Computed values

RuMnP2(010) surface (space group Pmc21, #26), 12.2 Å thick layer
functional: r²SCAN+rVV10
D(E) averaged from about 0.2 eV below to about 0.2 eV above E_F: 0.571 states/eV per atom
electron spin polarization in an energy window around E_F: -18.19 %
maximum local spin moment: 2.348 μ_B

Janus PtSSe, S_Se[0], calculated in a cell of 27 atoms
functional: r²SCAN
remark: doubtful
D(E) averaged from about 0.4 eV below to about 0.4 eV above E_F: 0.151 states/eV per atom

Bi2GeO5 (space group Cmc21, #36), v_Bi[0], calculated in a cell of 32 atoms
functional: r²SCAN
net spin magnetic moment per cell: 1 μ_B
maximum local spin moment: 0.119 μ_B

MoWS4 (space group P-6m2, #187), Sb_Mo, 1-in-4 doping, with +2% equibiaxial strain parallel to (0001)
functional: HSE
computed HOMO-LUMO gap: 0.000 eV

Cd2LaCa (space group Fm-3m, #225)
functional: PET-OMAD-S (machine-learned potential)
atomic volume: 28.2 Å³ per atom

indium sulfide (space group R-3m, #166), two-dimensional structure, 2 layers thick
functional: r²SCAN+D3(BJ)
mean NN distance: 2.572 Å
thickness between the outermost atoms: 15.00 Å
average spacing between neighboring layers: 8.991 Å

TaTlS3(010) surface (space group Pnma, #62), 6.9 Å thick layer
functional: r²SCAN
E_vac − E_VBM: 6.27 eV

Cr3Si-type triniobium aluminide
functional: r²SCAN
atomic volume: 17.4 Å³ per atom

CsHSO4 (space group P21/c), N substituting for O (site 3 of 4), 1 in 16
functional: PBE+D3(BJ)
net spin magnetic moment per cell: 1 μ_B
maximum local spin moment: 0.517 μ_B

Cd2HgS2Se(11-20) surface (space group P3m1, #156), 8.4 Å thick layer
functional: HSE06+D3(BJ)
computed bandgap energy: 2.14 eV

epsilon-Ti2N (space group P42/mnm), (100) surface, 5.0 Å film
functional: GGA-PBE
surface energy: 2.63 J/m2

InGa4As5 (space group Imm2)
functional: SevenNet-l3i5 (machine-learned potential)
bulk modulus B_0: 57 GPa

Ga5P2As3 (space group Cm, #8), Si_As (site 2 of 3), sublattice concentration 1/9
functional: GGA-PBE
a-axis length: 6.908 Å
unit-cell parameter b: 3.991 Å
c: 16.44 Å
average nearest-neighbor distance at the 4-coordinate dopant site: 2.395 Å
change in average atomic volume: -0.422 %

aluminum antimonide(100) surface (space group I-4m2, #119), 21.7 Å thick layer
functional: GGA-PBEsol
work function: 4.23 eV
measured: AlSb (zincblende, F-43m): work function 4.86 eV

hafnium titanate(010) surface (space group P21212, #18), 5.1 Å thick layer
functional: GGA-PBEsol
E_vac − E_VBM: 6.77 eV

TiZrHfN3 (space group Imm2, #44), Ti_Hf[0], relative to the pure elements, supercell of 30 atoms
functional: SevenNet-0 (machine-learned potential)
E_form: 0.16 eV

Sn3SiGe2C6(010) surface (space group Cm, #8), 15.3 Å thick layer
functional: HSE06@PBE
computed bandgap energy: 1.20 eV

HfSnSi2O8 (space group Imm2)
functional: MACE-MPA-0+D3(BJ) (machine-learned potential)
formation energy from the elements: -2.73 eV atom⁻¹

CdHgSTe (space group R3m), Se substituting for Te, 1 in 7
functional: GGA-PBEsol
computed HOMO-LUMO gap: 0.000 eV

titanium dioxide (space group P6222, #180)
functional: WC
formation energy from the elements: -3.09 eV atom⁻¹
measured: TiO2 (P42/mnm): formation enthalpy -943.9 kJ/mol (298 K, CODATA review of thermochemical data)

AlGa3N3P(010) surface (space group Cm, #8), 5.0 Å thick layer
functional: HSE
E_vac − E_VBM: 5.93 eV

AlPd4RuI2 (space group I4/mmm, #139), two-dimensional structure, 2 layers thick
functional: rev-vdW-DF2
D(E) averaged from about 0.2 eV below to about 0.2 eV above E_F: 0.788 states/eV per atom

SnSi4C5 (space group R3m, #160), B_C (site 5 of 5), B doping level: 20%
functional: GGA-PBEsol
a-axis length: 3.194 Å
c: 40.33 Å
average nearest-neighbor distance at the 4-coordinate dopant site: 2.025 Å
change in average atomic volume: 4.208 %

YPtSb (space group F-43m)
functional: GGA-PBE
polycrystalline longitudinal elastic wave velocity v_l: 4.131 km s⁻¹
polycrystalline transverse sound velocity: 2.249 km s⁻¹
θ_D from the mean sound velocity: 258.3 K
measured: longitudinal speed of sound 4.409 km/s (polycrystal, 92.4% dense, ultrasonic pulse echo), transverse speed of sound 2.512 km/s (polycrystal, 92.4% dense, ultrasonic pulse echo), Debye temperature 283 K (polycrystal, 92.4% dense, from elastic constants, from ultrasonic pulse-echo speeds of sound)